Crystal	Space group	Case	Theory	Remark	Result	observed
Si	-	vacancy-Li pair (Va_Si–Li_i)	HSE06	the atom fills the vacancy; another spin is within 0.1 eV	net spin moment at charge 0 3 Bohr magnetons; net spin moment at charge -1 2 Bohr magnetons	-
intermetallic YZnSn2	P4/nmm, no. 129	neutral vacant Sn site (VSn), site 2c at 0.25 0.25 0.82, Sn-rich	r²SCAN	-	formation enthalpy 1.0 eV	-
HgZn2S3 (mercury zinc sulfide)	Fdd2, no. 43	Zn on the Hg site (ZnHg), in the growth that favours it most	r²SCAN with HSE06 band edges	-	formation energy (charge +2, Fermi level at VBM) 0.63 eV; formation energy (charge 0, Fermi level at VBM) -0.05 eV	-
CuGaTe2 (copper gallium telluride)	R3m, no. 160	(10-11) facet, Te-terminated, with Ga beneath	r²SCAN+rVV10	-	WF 5.7 eV	-
intermetallic Rh2IrGa3(103) surface	P4/mmm, no. 123	Rh2IrGa3-terminated, with Rh2IrGa3 beneath	r²SCAN	-	WF 5.0 eV	-
Zn0.5Co0.5TiO3	R-3, no. 148	random solid solution	r²SCAN+U	-	formation energy per atom -2.6 eV per atom	-
ZrP2S6(101) surface	P42/m, no. 84	terminated by 2 S, with S beneath, from the bulk band edges	HSE06	-	E_vac − E_CBM 4.3 eV	-
ZrS0.333Se2.667	P21/m, no. 11	random solid solution	HSE06	-	energy gap to the conduction band edge at the zone-boundary point k = (0.5, 0, −0.5) 1.23 eV; energy gap to the conduction band edge at the zone-boundary point k = (0, 0, 0.5) 1.35 eV	-
Al2SrSb2O7	R32, no. 155	Te on the Sb site (TeSb), in the growth that favours it most	r²SCAN with HSE06 band edges	-	formation energy (charge +1, Fermi level at VBM) -0.55 eV; formation energy (charge 0, Fermi level at VBM) 2.62 eV; formation energy (charge -1, Fermi level at VBM) 6.21 eV; formation energy (charge -2, Fermi level at VBM) 10.16 eV; formation energy (charge -3, Fermi level at VBM) 14.36 eV	-
Fr2ZrW3O12	C2	interstitial Zr	r²SCAN with HSE06 band edges	-	zero-phonon line for hole capture in charge state +3 2.99 eV; lattice reorganization energy λ (h⁺ capture, initial q = +3) 0.61 eV; mean phonon energy Eph for capture of a hole by the +3 charge state 65 meV; lower bound to the Huang-Rhys S factor for hole capture at a centre in charge state +3 9.4; ΔEb (classical, nonradiative hole capture, q = +3) 2.31 eV; PL peak position for radiative hole capture by the +3 charge state 2.38 eV	-
ordered AgIn0.5Ga0.5Te2(110) surface	I-4, no. 82	Te-terminated, with AgIn beneath, from the bulk band edges	HSE06	-	ionization potential 5.4 eV	-
monoclinic TaRbO3	-	W on the Ta site (WTa), site 4i at 0.26 0 0.7	HSE06	-	trap level Et − Ev (0/+1) 3.69 eV; donor ionization energy (0/+1) 1.44 eV; acceptor ionization energy (−1/0) 4.85 eV; trap depth Ec − Et (−1/0) 0.28 eV	-
LiCl·H2O	Cmcm	Cl vacancy, in the growth that favours it most	r²SCAN with HSE06 band edges	-	defect formation energy E^f for a mid-gap Fermi level 1.15 eV	-
RbSbO2	C2/c	(010) surface, ending in Rb over Sb, from the bulk band edges	HSE06	-	ionization potential 4.3 eV	-
Ba10Al3Ge7 (barium aluminum germanide)	P63/mcm, no. 193	(0001) facet, terminated by half a layer of Ba, with 3 Ba beneath	r²SCAN	-	Ba surface-atom displacement along the outward normal, referenced to the slab center -0.41 Å	-
MgO (magnesium oxide)	-	N-vacancy pair (NO–VMg)	r²SCAN	N_O–v_Mg can rearrange into a lower defect	trap level Et − Ev (−1/+1) 1.08 eV; trap level Et − Ev (−2/−1) 1.56 eV; trap level Et − Ev (−3/−2) 3.69 eV	-
hexagonal CdSe	-	La on the Cd site (LaCd), in the growth that favours it most	r²SCAN+rVV10 with HSE06 band edges	further charges may be stable	formation energy (charge +1, Fermi level at VBM) -0.15 eV; formation energy (charge 0, Fermi level at VBM) 1.42 eV	-
strontium hexaaluminate (Al12SrO19)	-	neutral vacant Sr site (VSr), Sr-rich	r²SCAN	-	formation enthalpy 10.4 eV	-
intermetallic SrMg9Al2(110) surface	I41/amd, no. 141	terminated by half a layer of SrMg, with 2 Mg beneath	r²SCAN	-	surface energy per unit area 0.8 J m-2	-
Si2CN4	Aea2, no. 41	Mo at an interstitial site (Mo_i), in equilibrium with the phases into which the crystal would decompose	r²SCAN with HSE06 band edges	-	defect formation energy E^f for a mid-gap Fermi level 4.49 eV	-
CoCu2Sr2O2Se2(001) surface	I4/mmm, no. 139	terminated by half a layer of Cu, with Se beneath	r²SCAN	-	Cu surface-atom displacement along the outward normal, referenced to the slab center -0.57 Å	-
Ba5P4 (barium phosphide)	Cmce, no. 64	-	r²SCAN+rVV10	-	V/N 32 Å³/atom	Ba5P4 (Pnma): volume = 32.10 Å³/atom (diffraction)
BiAlS2	C2/c	(20-1) surface, ending in Bi over S	r²SCAN	-	WF 3.9 eV	-
V0.25Nb0.75	Im-3m, no. 229	random solid solution	r²SCAN	-	average first-neighbour Nb–Nb interatomic distance 2.83 Å; average Nb–V nearest-neighbor distance 2.78 Å; average first-neighbour V–V interatomic distance 2.71 Å	-
hexagonal ZnTe	P63mc, no. 186	H at an interstitial site (H_i), in the growth that favours it most	r²SCAN+rVV10 with HSE06 band edges	-	defect formation energy E^f for a mid-gap Fermi level 1.97 eV	-
D024 Pd3Hf	-	-	r²SCAN	-	DOS at EF with SOC 0.15 per eV per atom	-
Ni2Si (nickel silicide)	Pnma, no. 62	(100) facet, Ni-terminated, with Ni and Si beneath	r²SCAN	-	Ni surface-atom displacement along the outward normal, referenced to the slab center -0.18 Å	-
Ti2GaN (titanium gallium nitride)	P63/mmc, no. 194	(10-10) facet, terminated by 2 N, with Ti2Ga beneath	r²SCAN	-	WF 4.8 eV	-
BaNi2P2 (barium nickel phosphide)	I4/mmm, no. 139	(001) facet, terminated by half a layer of Ba, with P beneath	r²SCAN	-	WF 1.6 eV	-
Ruddlesden–Popper Ti3La2Li2O10(101) surface	-	Li-terminated, with O beneath, from the bulk band edges	HSE06	-	E_vac − E_CBM 3.3 eV	-
GaAl2Sb3 (gallium aluminum antimonide)	Cc, no. 9	Fe on the Ga site (FeGa), in the growth that favours it most	r²SCAN+rVV10 with HSE06 band edges	-	formation energy (charge 0, Fermi level at VBM) 1.45 eV; formation energy (charge -1, Fermi level at VBM) 2.01 eV; formation energy (charge -2, Fermi level at VBM) 3.39 eV; formation energy (charge -3, Fermi level at VBM) 5.72 eV	-
CaH6S4O16(011) surface	P-1, no. 2	terminated by O (out of SO3), with H, SO2 (out of SO3) and O beneath, from the bulk band edges	r²SCAN+rVV10	-	ionization potential 9.2 eV	-